## hexagonal AgAl3Ir2Zr3 (P-62m)
PBEsol results
volume: 17.4 Å³ per atom

## tetragonal GeSi2 (I-4m2), uniaxially strained by +2.4% along [001]
r²SCAN results
volume: 21.1 Å³ per atom

## triclinic ordered Si0.75Ge0.25O2 (P1)
MACE-MPA-0+D3(BJ) (machine-learned potential) results
volume: 16.2 Å³ per atom

## cubic CsK2Sb, (001) plane strained biaxially by -2%
AM05 results
volume: 39.7 Å³ per atom

## In5NAs3Sb (R3m), at 2 GPa
HSE06 results
volume: 26.1 Å³ per atom

## cubic Ba2GeO6Zr (Fm-3m)
PET-OMAD-S (machine-learned potential) results
volume: 13.1 Å³ per atom

## cubic Ru (Pm-3n)
HSE12 results
volume: 13.6 Å³ per atom
experiment: Ru (P63/mmc): volume 13.57 Å³/atom (diffraction)

## rhombohedral ordered Rb0.8K0.2H (R-3m), (0001) plane strained biaxially by -1%
BEEF-vdW results
volume: 27.3 Å³ per atom

## Cd4HgSeTe4 (I-4), +1.2% uniaxial strain along [110]
Stillinger-Weber (force field) results
volume: 32.7 Å³ per atom

## monoclinic ClHNa2O (P2_1/m)
r2SCAN+D4 results
volume: 14.9 Å³ per atom

## Nb2S (P4/nmm)
HSE06+D3(BJ) results
volume: 15.8 Å³ per atom

## Rh3Al (P4/mbm)
PBEsol results
volume: 13.5 Å³ per atom